Computed values

compound  symmetry  case  functional  result  lab value
Sr2CaIn3Bi6  C2/m, no. 12  [001]–[010] shear strain: +4.5%  PBEsol  lowest optical-branch frequency at the BZ center (negative for an imaginary mode) 28.36 cm-1  -
beta-molybdenum digermanide  I4/mmm, no. 139  -  LDA  mean atomic volume 15 Å^3/atom  MoGe2 (Pnma): volume 15.65 Å³/atom (diffraction)